revTPSS run on YGa (Cmcm) finished: magnetic moment = 0.00 Bohr magnetons per atom
r2SCAN0 run on CsCl-type LuPd finished: lattice parameter a = 3.424 Å; vs measured: a = 3.422 Å (diffraction)
revTPSS run on KOs2O6 (Fd-3m) finished: spin magnetic moment of Os = 0.00 Bohr magnetons
r2SCAN+D3 run on MnWO4 (P2/c) (remark: D3 may have made this false) finished: spin magnetic moment of Mn = 4.06 Bohr magnetons; vs measured: ordered moment = 4.42 μB (for Mn)
vdW-DF3-opt2 run on Th₃Si₂ (P4/mbm, no. 127) finished: mean atomic volume = 25.2 A^3/atom; vs measured: volume = 25.50 Å³/atom (diffraction)
r2SCAN0 run on Tl₂SeO₄ (thallium(I) selenate) (Pnma, no. 62) (remark: it relaxed far from the starting structure) finished: calculated energy band gap = 5.58 eV
r²SCAN run on body-centered cubic sodium finished: mean atomic volume = 37.7 A^3/atom; vs measured: volume = 37.98 Å³/atom (78 K, diffraction)
revPBE run on Pd (palladium) (Fm3̄m, no. 225) finished: mean atomic volume = 15.7 A^3/atom; vs measured: volume = 14.75 Å³/atom (diffraction)
r2SCAN0 run on Li₂WO₃(TeO₃) (P2₁/c, no. 14) finished: calculated minimum vertical gap between the valence and conduction bands = 6.04 eV
r²SCAN run on Na₂SrGeS₄ (R3c, no. 161) finished: heat of formation = -1.38 eV per atom
PBE run on orthorhombic barium iodide (Pnma, no. 62) finished: lattice parameter a = 8.969 Å, cell length b = 5.430 Å, lattice parameter c = 10.840 Å; vs measured: a = 8.922, b = 5.304, c = 10.695 Å (diffraction, on the paper's own axes)
vdW-DF2 run on Rb₄Ge(P₂Se₆)₂ (Pca2₁, no. 29) finished: mean atomic volume = 33.2 A^3/atom; vs measured: volume = 30.18 Å³/atom (293 K, diffraction)
r²SCAN run on lawrencite (iron(II) chloride) (R3̄m, no. 166) finished: spin magnetic moment of Fe = 3.54 Bohr magnetons; vs measured: ordered moment = 4.4 μB (hexagonal, for Fe, neutron diffraction)
DD-r2SCANH with spin-orbit coupling run on antifluorite sodium selenide, cell and ions relaxed in r2SCAN+rVV10 finished: calculated minimum vertical gap between the valence and conduction bands = 4.07 eV
r2SCAN+D3 run on hexagonal CrH (P63/mmc) finished: spin magnetic moment of Cr = 2.23 Bohr magnetons
r2SCAN0 run on Ta4AlC3 (P63/mmc) finished: mean atomic volume = 12.5 A^3/atom; vs measured: volume = 12.64 Å³/atom (293 K, diffraction)